At the PET-OMAD-S (machine-learned potential) level, the Ga₂Se₃ (0001) surface in R3̄c, No. 167 (slab thickness = 8.8 Å) shows a surface energy of -0.05 J/m2. At the PBEsol level, the AlBN₂ (112̄0) surface in P3m1, No. 156 (slab thickness = 4.3 Å) shows a surface energy of 1.57 J/m2. At the PBEsol level, Pt2Bi3Sb in R-3 shows a formation energy of -0.29 eV/atom. At the PBEsol level, the (100) surface of BaZrGe2 in Pmn21 (5.8 Å film) shows a work function of 2.58 eV. According to HSE06, the (010) surface of Sc4InN5 in Immm (4.5 Å film) has an electron affinity of 2.20 eV. At the PBEsol level, a zinc dopant on an aluminum site in AlCr₂B₂ MAB phase (1 of 5 replaced) shows a lattice constant a of 2.905 Å, a lattice constant b of 10.97 Å, a lattice constant c of 2.904 Å, a mean distance from the doped site to its 2 nearest neighbours of 2.261 Å and a change in volume per atom of 0.145 %. According to rVV10, a sheet of Bi5Sb3S6Se6 (remark: doubtful) has an electron affinity of 4.75 eV. At the PBE0@PBE level, the TaNaO₃ (112̄0) surface in R3c, No. 161 (slab thickness = 8.2 Å) shows a calculated smallest direct gap of 5.405 eV. Measurements on bulk TaNaO3 (orthorhombic perovskite, Pnma) find a band gap of 4.0 eV. According to LDA, a neutral tantalum monovacancy (next to 6 Se) in ordered TaSe₁.₅S₀.₅ in P3m1, No. 156 (24-atom simulation cell) has a density of states within about 0.4 eV of the Fermi level of 0.522 states/eV per atom. According to PBE+D3(BJ), a 2D sheet of 1T-SnSe₂ in P3̄m1, No. 164 (number of layers: 3) has a mean distance to the nearest neighbour of 2.729 Å, a height between the outermost atoms of 15.23 Å and a mean spacing of the layers of 6.016 Å. At the PET-OMat-S (machine-learned potential) level, ordered FeSn₀.₅Ge₀.₅ in P6̄m2, No. 187 shows an elastic constant C44 of 48.41 GPa. According to PBE, Ta₃Ge₄Si₂ in C222, No. 21 has a density of states within about 0.4 eV of the Fermi level of 0.317 states/eV per atom. According to BLYP, a film with its surfaces parallel to the (110) planes of CoSi₂ (approx. thickness 8 Å, Fe instead of the outermost Si) has a work function of 4.08 eV. At the PET-MAD-S 1.6+D3(BJ) (machine-learned potential) level, a 2D sheet of beta-GaSe in P6₃/mmc, No. 194 (1-layer-thick film) shows a cleavage energy of 0.31 J/m2. According to LAK, the (11-20) surface of CaGaGeH in P3m1 (8.3 Å film) (remark: doubtful: it includes the strain energy of another functional's geometry) has a surface energy of 0.74 J/m2. According to vdW-DF-cx, the (11-20) surface of delafossite AgInO2 in R-3m (9.9 Å film) has an electron affinity of 4.63 eV. At the rVV10 level, InTe-II shows a volume of 31.5 Å³/atom. Experimentally, it has a volume of 29.22 Å³/atom (diffraction). According to PBEsol, the (001) surface of FeTaO4 in P21/c (7.6 Å film) (remark: not the ground state; doubtful) has a surface energy of 1.19 J/m2. According to LAK, the GaSb (110) surface (slab thickness = 6.5 Å) has an electron affinity of 4.53 eV. Experimentally, the (110) surface of GaSb (F-43m) has an electron affinity of 4.06 eV (single crystal, (110) face, photoelectric threshold minus gap). According to HSE06, the neutral bismuth self-interstitial in BiTeCl in P6₃mc, No. 186 (biaxial ε∥ = -1%, (0001) plane in the ordered lattice's basis, cell size 24 atoms) (remark: doubtful) has a calculated widest gap near the Fermi level of 0.388 eV. Measurements on undoped BiTeCl (polar hexagonal layered, P63mc) find a band gap of 0.7 eV (optical spectroscopy). According to PET-MAD-S 1.6 (machine-learned potential), the ordered CdS₀.₅Se₀.₅ (112̄0) surface in P3m1, No. 156 (slab thickness = 8.4 Å) has a surface energy of 0.35 J/m2. According to PBE+D2, a 2D sheet of 2H-SnS₂ (number of layers: 2) has a calculated band gap of 1.51 eV. In the lab, SnS2 (P-3m1) shows a band gap of 2.27 eV (monolayer). According to HSE06@PBE, the ordered Cd₀.₅Zn₀.₅Te (112̄0) surface in P3m1, No. 156 (slab thickness = 9.0 Å) has a calculated band gap of 2.40 eV. At the PBE level, ordered NaBr₀.₂₅Cl₀.₇₅ in Pm3̄m, No. 221 shows a shear modulus (Hill average) of 13.39 GPa, a Young's modulus (Hill average) of 33.58 GPa, an energy of mixing from NaCl and NaBr in the Fm-3m structure of 8.950 meV/atom, a Poisson's ratio (Hill average) of 0.254, a longitudinal speed of sound in a polycrystal of 4.116 km/s and a transverse speed of sound in a polycrystal of 2.365 km/s. According to LDA, the PbMgSSe (112̄0) surface in R3m, No. 160 (slab thickness = 4.0 Å) (remark: doubtful: it includes the strain energy of another functional's geometry) has a surface energy of 0.41 J/m2. According to r²SCAN+rVV10, a neutral Ta-on-W antisite in TaWTe4 in P-6m2 (24-atom cell, from the pure elements) (remark: doubtful: it includes the strain energy of another functional's geometry) has a formation energy of -0.91 eV. At the r2SCAN level, a neutral carbon monovacancy (site 2 of 5) in Ti₂Si₃C₅ in P3m1, No. 156 (30-atom simulation cell) shows a calculated widest gap near the Fermi level of 1.038 eV and a calculated gap between filled and empty levels of 0.000 eV. According to HSE06@PBE, ordered In₀.₅Ga₀.₅S₀.₅Se₀.₅ in P3m1, No. 156 has a calculated smallest direct gap of 1.379 eV. According to PET-OMat-S+D3(BJ) (machine-learned potential), a 2D sheet of NbSeSBr₂ in P1̄, No. 2 (1-layer-thick film) has a formation energy of -0.91 eV/atom. At the PBE level, the L12 Pt₃Zn (111) surface (slab thickness = 9.1 Å) shows a calculated band gap of 0.00 eV. At the LDA level, a neutral chlorine monovacancy (6-fold site) in VLi₆Cl₈ Suzuki phase (30-atom simulation cell) shows a calculated widest gap near the Fermi level of 3.148 eV and a calculated gap between filled and empty levels of 0.000 eV. At the PBEsol level, a neutral Zr vacancy (site 2 of 2) in a sheet of Zr3S4Se2 (27-atom cell, from the pure elements) (remark: doubtful) shows a formation energy of 8.60 eV.